DFT results

Compound, Symmetry, Case, Functional, Remark, Result, lab value
InAl2BSb4, "P-4m2, tetragonal", -, r²SCAN, -, mass density 4.968 g/cm3; avg. NN distance rNN 2.585 angstrom; lattice constant a 4.243 angstrom; lattice parameter c 12.38 angstrom; mean bond length between the Al site and its 4 nearest neighbours 2.648 angstrom, -
Y2WMoGe2C, Cm, "+3% uniaxial strain along [001], other dimensions held", r²SCAN, "doubtful: the average over energy may be far from the value at the Fermi level itself, and can even change the other way", density of states within about 0.2 eV of the Fermi energy 0.263 states/eV per atom, -
C14H24Ge2, "C2/m, monoclinic", -, r²SCAN+D3(BJ), doubtful, hole effective mass (harmonic mean over directions) 2.666 mₑ, -
Hf4TiS5Se5, "P3m1, trigonal", -, r²SCAN+D3(BJ), -, atomic volume 23.2 Å³/atom, -
AuAlSiSe4, "I-4, tetragonal", -, v2-sregTM, -, hole effective mass (harmonic mean over directions) 1.000 mₑ, -
Al5PAs3Sb, "C222, orthorhombic", "C2-ordered, unlike-pair fraction 40%", HSE, -, atomic volume 23.6 Å³/atom, -
HfNi4S4, "I-42m, tetragonal", -, GGA-PBEsol, -, elastic stiffness constant C33 156.6 GPa; elastic stiffness constant C44 28.56 GPa; Poisson's ratio (Hill) 0.383; longitudinal wave speed cL in a polycrystal 5.044 km s⁻¹; transverse wave speed cT in a polycrystalline solid 2.199 km s⁻¹; Debye temperature from elastic wave velocities 293.2 K, -
ordered In1.5Al0.5O3, "R3, rhombohedral", at p = 9 GPa, B3LYP, -, calculated lowest direct bandgap 4.146 eV, -
YSc3InN5, "Imm2, orthorhombic", -, r²SCAN, -, ΔHf -1.68 eV/atom, -
ScTi2VO6, "R3, rhombohedral", -, GGA-PBEsol, -, calculated energy band gap 0.00 eV, -
ScAl3N4, R3m, -1.5% biaxial strain in the (11-20) plane, mBJ, doubtful, hole effective mass (harmonic mean over directions) 1.152 mₑ, -
TiHfCN, "R3m, rhombohedral", at the lattice parameters of VHfCN, GGA-PBEsol, -, avg. NN distance rNN 2.147 angstrom; mean bond length between the Ti site and its 6 nearest neighbours 2.133 angstrom, -
MgTi2O4, "Cmcm, orthorhombic", +3% biaxial strain parallel to (001), r²SCAN, -, density of states within about 0.4 eV of the Fermi energy 0.466 states/eV per atom; energy difference ΔE with respect to the unstrained lattice 21.03 meV atom⁻¹; half-trace of the in-plane stress tensor (compression negative) 11.30 GPa, -
TaNb3As2N2, "Cm, monoclinic", at p = 1.5 GPa, r²SCAN, -, calculated energy band gap 0.00 eV, -
AsSeO, "I4/mmm, tetragonal", -, MACE-MPA-0 (machine-learned potential), -, atomic volume 17.0 Å³/atom, -
PbMn2F6, "P-31m, trigonal", FM, SCAN+rVV10, -, magnetic moment per atom 1.11 Bohr magnetons per atom, -
LuNiAl2, "Cmcm, orthorhombic", -, DFT-LDA, doubtful: it includes the strain energy of another functional's geometry, ΔHf -0.66 eV/atom, -
VAu3, "P63/mmc, hexagonal", -, HSE, not the ground state, magnetic moment per atom 0.85 Bohr magnetons per atom, -
In2Ga3P5, Cm, -1.2% uniaxial strain along [010], r²SCAN, -, atomic volume 22.2 Å³/atom, -
ordered Hf0.25Ti0.75Si, "Pmmm, orthorhombic", -, rev-vdW-DF2, doubtful: it includes the strain energy of another functional's geometry, ΔHf -0.49 eV/atom, -
Hf3ZrSb2As2, P-3m1, P-3m1 order with 5% unlike pairs, r²SCAN, -, calculated energy band gap 0.00 eV, -
Ag15P4S16Cl3, "I-43d, cubic", "+3% equibiaxial strain in (110), other strain components zero", vdW-DF2, -, calculated lowest direct bandgap 1.391 eV, -
AgPd2Zn, "Fm-3m, cubic", I4/mmm before relaxation, rMS-RPBEl, -, calculated energy band gap 0.00 eV, -
Au3Ag6Sn2Bi, "P3m1, trigonal", -, HSE, -, atomic volume 20.0 Å³/atom, -
Ir8Pt, I4/mmm, -, PET-OMat-S (machine-learned potential), -, Hill shear modulus 188.1 GPa; Young's modulus (Voigt–Reuss–Hill average) 472.4 GPa; elastic stiffness constant C11 584.5 GPa; elastic stiffness constant C12 162.1 GPa; elastic stiffness constant C13 219.4 GPa; elastic stiffness constant C33 529.5 GPa, -
Rh5Pt3, "I-4m2, tetragonal", -, MACE-MPA-0 (machine-learned potential), without LO-TO splitting, highest optical phonon frequency at Γ 201 1/cm, -
Zr2MnPt9, "P4/mmm, tetragonal", -, SevenNet-l3i5 (machine-learned potential), -, ΔHf -0.80 eV/atom, -
Na2TiN2, P-3m1, -, SevenNet-0 (machine-learned potential), doubtful: it relaxed to a cell whose proportions differ from the given one's by over 8%, atomic volume 16.4 Å³/atom, -
Y4CuZnGa2, R-3m, on the lattice of Sc4CuZnGa2, r²SCAN, -, avg. NN distance rNN 2.845 angstrom; average distance from the Y site to its first coordination shell 2.987 angstrom, -
Mo3CAs, "Cmcm, orthorhombic", -, PET-OMAD-S (machine-learned potential), -, lowest Γ-point phonon frequency excluding acoustic modes (imaginary reported as negative) 81.98 1/cm, -
wurtzite CdSe, P63mc, +4.5% shear strain between [0001] and [11-20], HSE, -, avg. NN distance rNN 2.655 angstrom; minimum distance from Se to its nearest neighbors 2.655 angstrom; maximum first-shell bond length around selenium 2.666 angstrom, -
TiPt8, "I4/mmm, tetragonal", -0.5% uniaxial strain parallel to [001], r²SCAN, -, atomic volume 15.2 Å³/atom, unstrained TiPt8 (I4/mmm): volume = 14.96 Å³/atom (diffraction)